Simulation summary

We ran rVV10 on HfSnO4 [C2/m] and found that its softest optical mode frequency at q = 0 (negative if unstable) is 73.03 cm-1.
When trirutile O<sub>6</sub>Ta<sub>2</sub>Zn is calculated with DFT (PBEsol), the softest optical mode frequency at q = 0 (negative if unstable) is 33.80 cm-1, the average ε<sub>∞</sub> is 5.650, the mean long-wavelength refractive index is 2.377 and the birefringence (n<sub>e</sub> − n<sub>o</sub>) is 0.079.
We ran r2SCAN meta-GGA on Cl<sub>6</sub>CsInK<sub>2</sub> [R3] and found that its softest optical mode frequency at q = 0 (negative if unstable) is 38.79 cm-1.
When KPZn [P6<sub>3</sub>/mmc] (using the RbZnP cell parameters) is calculated with r2SCAN meta-GGA, the softest optical mode frequency at q = 0 (negative if unstable) is 47.22 cm-1.
When Ti2Al2CN [Imm2] is calculated with DFT (PBEsol), the softest optical mode frequency at q = 0 (negative if unstable) is 144.7 cm-1.
We ran DFT (PBEsol) on HfZrGe2As2 [P4mm] and found that its softest optical mode frequency at q = 0 (negative if unstable) is 86.08 cm-1, its phonon-limited in-plane resistivity ρ<sub>ab</sub> at 300 K is 13.39 uOhm cm, its phonon-limited resistivity along the c axis at 300 K is 74.38 uOhm cm, its λ<sub>ep</sub> is 0.439 and its electron mean free path λ (300 K) is 9.147 nm.
When CuAl2Se4 [I-42m] is calculated with PET-OMAD-S (machine-learned potential), the softest optical mode frequency at q = 0 (negative if unstable) is 57.90 cm-1.
We ran r²SCAN+D3(BJ)-ATM on IrRbS<sub>2</sub> [R-3m] and found that its softest optical mode frequency at q = 0 (negative if unstable) is 80.74 cm-1, its average ε<sub>∞</sub> is 7.893 and its mean long-wavelength refractive index is 2.809.
We ran PET-OMat-S+D3(BJ) (machine-learned potential) on AlInN<sub>7</sub>Sc<sub>5</sub> [R3m] and found that its softest optical mode frequency at q = 0 (negative if unstable) is 81.27 cm-1, its mean phonon thermal conductivity κ<sub>ph</sub> at a temperature of 300 K is 10.86 W/m-K, its lattice thermal conductivity perpendicular to the c axis at 300 K is 13.16 W/m-K, its lattice thermal conductivity in the c direction at 300 K is 6.269 W/m-K and its directionally averaged lattice thermal conductivity at 300 K without isotope scattering is 10.87 W/m-K.
We ran DFT (PBEsol) on ordered BeZn<sub>0.5</sub>Cd<sub>0.5</sub>S<sub>2</sub> [Pc] and found that its softest optical mode frequency at q = 0 (negative if unstable) is 65.06 cm-1.
When PdF4 [Fdd2] (+0.8% biaxial strain in the (001) plane) is calculated with r²SCAN+D3(BJ)-ATM, the softest optical mode frequency at q = 0 (negative if unstable) is 68.88 cm-1, the average ε<sub>∞</sub> is 4.126 and the mean long-wavelength refractive index is 2.031.
In experiments on TeO2 (alpha, tetragonal paratellurite, P41212), the electronic permittivity is 5.38 (single crystal, along c, 300 K, FT-IR reflectance). In experiments on TeO2 (phase not stated), the refractive index is 2.35 (visible). We ran DFT (PBEsol) on TeO2 [Fdd2] (remark: doubtful: it relaxed to a cell whose proportions differ from the given one's by over 8%) and found that its softest optical mode frequency at q = 0 (negative if unstable) is 139.4 cm-1, its average ε<sub>∞</sub> is 5.141 and its mean long-wavelength refractive index is 2.267.
We ran r2SCAN meta-GGA on Ag<sub>2</sub>BaS<sub>2</sub> [P-3m1] and found that its softest optical mode frequency at q = 0 (negative if unstable) is 51.92 cm-1.
We ran DFT (PBEsol) on Ta2Ru2NiCo3 [C2/m] and found that its softest optical mode frequency at q = 0 (negative if unstable) is 72.24 cm-1, its λ<sub>ep</sub> is 0.343 and its electron mean free path λ (300 K) is 5.243 nm.
We ran rVV10 on GaInSe<sub>2</sub>Te [Cm] ((001) biaxial strain, ε = -0.75%) and found that its softest optical mode frequency at q = 0 (negative if unstable) is 11.47 cm-1.
We ran r2SCAN meta-GGA on AlAsO4 [P3121] (+1.5% biaxial strain in the (0001) plane, other dimensions held) and found that its softest optical mode frequency at q = 0 (negative if unstable) is 47.40 cm-1.